Computed values

hexagonal SrAl$_2$O(BO$_3$)$_2$ in #174 | r2SCAN, of the electrons alone, at long wavelengths | birefringence δ 0.064 | optical index n 1.538
tetragonal rhodium vanadate in #109 | r2SCAN+U, of the electrons alone, at long wavelengths | birefringence δ 0.235 | optical index n 3.969
LiInTe2 in Pna21 | r2SCAN, of the electrons alone, at long wavelengths | birefringence δ 0.047 | optical index n 2.515
monoclinic Sc$_4$TiO$_8$ in #8 | r2SCAN, of the electrons alone, at long wavelengths | birefringence δ 0.013 | optical index n 2.046
AgBTe2 in I-42d | HSE06+D3, of the electrons alone, at long wavelengths | birefringence δ 0.130 | optical index n 3.053
monoclinic barium dititanate in #5 | r2SCAN, of the electrons alone, at long wavelengths | birefringence δ 0.064 | optical index n 2.210
hexagonal tungsten diselenide in #194 | HSE06+D3, of the electrons alone, at long wavelengths | birefringence δ 1.005 | optical index n 3.494; vs measured: size of the birefringence 1.34 (layered, uniaxial, at 1550 nm, optically negative, spectroscopic ellipsometry), refractive index 4.5 (at 589 nm, only one index listed)
rhombohedral NdGd$_3$Ge$_4$O$_{14}$ in #166 | HSE06, on the structure from r2SCAN, of the electrons alone, at long wavelengths | birefringence δ 0.004 | optical index n 2.020
rhombohedral Sc$_6$WO$_{12}$ in #148 | r2SCAN, of the electrons alone, at long wavelengths | birefringence δ 0.050 | optical index n 2.194
orthorhombic Ba$_3$Ti$_2$O$_7$ in #42 | r2SCAN, of the electrons alone, at long wavelengths | birefringence δ 0.044 | optical index n 2.209
monoclinic Li$_2$Sr$_2$Ca$_2$Ge$_2$Te$_4$Se$_3$ in #8 | r2SCAN, of the electrons alone, at long wavelengths | birefringence δ 0.730 | optical index n 3.001
orthorhombic calcium titanium oxide in #57 | r2SCAN, of the electrons alone, at long wavelengths | birefringence δ 0.052 | optical index n 2.315; vs measured: CaTiO3 (perovskite, Pnma): size of the birefringence 0.017 (at 589 nm); CaTiO3 (perovskite, optically isometric): refractive index 2.38 (at 589 nm, stabilised by a few per cent calcium aluminate in solid solution)
monoclinic MgAl$_2$Ti$_3$O$_{10}$ in #8 | r2SCAN, of the electrons alone, at long wavelengths | birefringence δ 0.121 | optical index n 2.066
monoclinic CsSn$_2$I$_5$ in #12 | r2SCAN, of the electrons alone, at long wavelengths | birefringence δ 0.479 | optical index n 2.702
NiAs-type MgTe in P63/mmc | HSEsol, of the electrons alone, at long wavelengths | birefringence δ 0.018 | optical index n 2.790
tetragonal magnesium niobate in #136 | r2SCAN, of the electrons alone, at long wavelengths | birefringence δ 0.109 | optical index n 2.324
tetragonal ZnBe$_2$N$_2$ in #139 | r2SCANh, of the electrons alone, at long wavelengths | birefringence δ 0.244 | optical index n 2.181
WO3 in P2/c | r2SCAN, of the electrons alone, at long wavelengths | birefringence δ 0.301 | optical index n 2.286; vs measured: WO3 (P21/c): size of the birefringence 0.42 (single crystal, 298 K, maximum birefringence, modified Chaulnes method), refractive index 2.5 (single crystal, 298 K, mean of principal indices, modified Chaulnes method)
trigonal YAlN$_2$ in #152 | r2SCAN, of the electrons alone, at long wavelengths | birefringence δ 0.039 | optical index n 2.371
monoclinic ordered Sr$_{0.5}$Ca$_{0.5}$TaNbO$_6$ in #13 | r2SCANh, of the electrons alone, at long wavelengths | birefringence δ 0.090 | optical index n 1.996
triclinic yttrium dititanate in #2 | r2SCAN, of the electrons alone, at long wavelengths | birefringence δ 0.071 | optical index n 2.202; vs measured: Y2Ti2O7 (Fd-3m): refractive index 2.34 (quoted bulk value)
orthorhombic In$_2$AlAsP$_3$H$_3$ in #36 | HSEsol, of the electrons alone, at long wavelengths | birefringence δ 0.064 | optical index n 2.642
orthorhombic ScHf$_2$TaO$_8$ in #71 | PBE0, of the electrons alone, at long wavelengths | birefringence δ 0.100 | optical index n 2.056
orthorhombic MgBeSiO$_4$ in #62 | r2SCAN, of the electrons alone, at long wavelengths | birefringence δ 0.044 | optical index n 1.707